SrIn2O4 [Pnma], -1% biaxial strain in the (010) plane / DFT-HSE06 / calculated minimum direct band gap 3.588 eV; vs measured: SrIn2O4 (Pnma): optical gap = 3.8 eV (from a Tauc plot, at an unstated temperature, by diffuse reflectance, on a powder)
CdAl2 [Fm-3m] / DFT-PBEsol / bulk modulus B_0 62 GPa
Y2Ir2Cu [Immm], -3% uniaxial strain along [010] / DFT-HSE06 / D(E) averaged from about 0.2 eV below to about 0.2 eV above E_F 0.458 states/eV per atom / energy difference ΔE with respect to the unstrained lattice 6.189 meV atom⁻¹ / uniaxial stress (+ tensile, − compressive) -3.235 GPa
sodium aluminate (NaAlO2) [I-42d] / DFT-PBEsol / frequency of the lowest Γ-point optical mode (negative values denote imaginary frequencies) 146.8 cm^-1
BeHF [I212121], ε_biax = -2% in the (100) plane / DFT-HSE06 / calculated minimum direct band gap 8.052 eV
Ni3Ge [I4/mmm] / BLYP / D(E) averaged from about 0.2 eV below to about 0.2 eV above E_F 0.613 states/eV per atom / avg. Fermi velocity v_F 3.964 10⁵ m/s
In4AlAs5 [R3m] / LAK (remark: doubtful: it includes the strain energy of another functional's geometry) / formation energy -0.45 eV atom⁻¹
VNO2F6 [Cmmm] / r2SCAN+D3(BJ) (remark: doubtful) / b-axis lattice constant 6.788 angstrom / min. N–1NN distance 1.114 angstrom / first-shell N bond distance (max.) 1.114 angstrom
YPd2Ga [Fm-3m] / HISS (remark: without LO-TO splitting) / highest phonon wavenumber at q = 0 (without LO–TO splitting) 185 cm^-1
VNICl3 [P-1] / HSE06+D3(BJ) / calculated bandgap energy 2.38 eV
half-Heusler ZrCoAs / r2SCAN-L / mean atomic volume 16.5 Å^3/atom
spinel cadmium indate, ε_biax = -2% in the (110) plane / vdW-DF-cx / energy difference ΔE with respect to the unstrained lattice 6.999 meV atom⁻¹ / mean biaxial stress (tension positive) -3.948 GPa
3R-WS2 [R3m] / r2SCAN+D3(BJ) / mean atomic volume 18.0 Å^3/atom; vs measured: volume = 17.74 Å³/atom (diffraction)
LiSrP [P4/nmm] / GAM / mean atomic volume 22.1 Å^3/atom
ZrSiC2 [P63mc] / PET-OMat-S (machine-learned potential) / formation energy 0.03 eV atom⁻¹
GeSi3 [R3m], ε_biax = +0.8% in the (0001) plane / DFT-PBEsol / mean atomic volume 20.9 Å^3/atom
W3MoN4 [P3m1] / DFT-r2SCAN / mean atomic volume 11.8 Å^3/atom
NiAs-type MgTe [P63/mmc] / DFT-PBEsol / calculated bandgap energy 0.84 eV; vs measured: MgTe (F-43m): band gap = 3.67 eV (2 K)
TiTaSb [I4/mmm], +5.4% shear strain between [001] and [110] / SevenNet-0 (machine-learned potential) / energy difference ΔE with respect to the unstrained lattice -0.132 meV atom⁻¹ / shear stress 0.079 GPa
HfNbAg [P4/nmm] / optB88-vdW / D(E) averaged from about 0.2 eV below to about 0.2 eV above E_F 0.826 states/eV per atom
Ge2Si [P-3m1], ε_biax = +1.5% in the (0001) plane / PBEsol on HSE06 bands+SOC (remark: doubtful) / one-third of the trace of the electron mobility tensor at 300 K 2898 cm²/(V s) / μ_n (∥ strain plane, avg., 300 K) 4226 cm²/(V s) / one-third of the trace of the hole mobility tensor at 300 K 2060 cm²/(V s) / 300 K average hole mobility in the plane of the applied strain 1168 cm²/(V s) / p-type carrier mobility at 300 K, perpendicular to the plane of applied strain 3843 cm²/(V s)
TaNb2Ga [P4/mmm] / PET-OMAD-S (machine-learned potential) / second-order elastic constant C44 68.34 GPa / Poisson's ratio ν_H in the Hill approximation 0.331 / isotropic aggregate V_P 4.729 km/s / v_t (polycrystal) 2.377 km/s / elastic Debye temperature θ_D 309.2 K
CsRbSn2F6 [Amm2] / PET-MAD-S 1.6 (machine-learned potential) / formation energy -2.71 eV atom⁻¹
YPt2Cu [I4/mmm] / PET-OMAD-S (machine-learned potential) / frequency of the lowest Γ-point optical mode (negative values denote imaginary frequencies) 95.55 cm^-1